Calculated properties

| crystal | symmetry | case | measured | method | volume [Å³ per atom] |
|---|---|---|---|---|---|
| Ca4Au4Bi3As | Imm2 | - | - | HSE | 25.8 |
| molybdenum diphosphide (MoP2) | C2/m | (001) biaxial strain, ε = +3% | - | PET-OMat-S (machine-learned potential) | 15.3 |
| ThCr2Si2-type LaCo2P2 | - | - | - | GGA-PBEsol | 15.4 |
| K2TeBr4I2 | I4/m | (001) biaxial strain, ε = +1.5% | - | r²SCAN | 38.1 |
| CaCu3 | R-3m | - | - | GGA-PBEsol | 17.6 |
| In2PSb | R3m | - | - | MACE-MPA-0+D3(BJ) (machine-learned potential) | 30.0 |
| SnZrCl6 | R-3 | uniaxial strain ε = -0.8% along [0001] | - | r²SCAN | 28.0 |
| CdSnSe2 | P4/mmm | - | - | SCAN+rVV10 | 24.7 |
| Nb3Au2 | I4/mmm | - | volume = 17.34 Å³/atom (diffraction) | OFR2 | 17.3 |
| ordered Cs0.5Rb0.5YSe2 | P-6m2 | - | - | HSE | 31.5 |
| tricopper germanide (Cu3Ge) | Pm-3m | - | - | GGA-PBEsol | 12.2 |
| Y2Pt3NiAl2 | P3m1 | - | - | r²SCAN | 18.2 |